First-principles data

According to r2SCAN meta-GGA, Cd3Mg3S4Se2 in P3m1 has an average electron effective mass of 0.21 mₑ.

At the MACE-MPA-0 (machine-learned potential) level, FePtSi2 in P4/mmm shows a lowest optical phonon frequency at Γ (imaginary shown as negative) of -121.2 cm^-1.

At the PET-MAD-S 1.6+D3(BJ) (machine-learned potential) level, AgNCO in P21/m (-3% uniaxial strain along [100]) shows a V/N of 13.8 A^3/atom. Experimentally, unstrained AgNCO (P21/m) has a volume of 14.89 Å³/atom (diffraction).

According to PBEsol+DMFT, Mo4GeSn3 in P-43m has a theoretical band gap of 0.00 eV.

At the TPSS level, Cu2HfP2 in P-3m1 shows an electronic density of states near the Fermi level (within about 0.2 eV) of 0.126 states/eV per atom.

According to r2SCAN+rVV10, Hf3Se6TaTe2 in P2/m has an electronic density of states near the Fermi level (within about 0.4 eV) of 0.282 states/eV per atom.

According to DD-RSH-CAM, AgInMn2Te4 in I-42m (+1.5% biaxial strain in the (001) plane, other dimensions held) has a theoretical band gap of 2.04 eV.

At the r2SCAN meta-GGA level, MgPd2Pt in P4/mmm shows a V/N of 15.2 A^3/atom.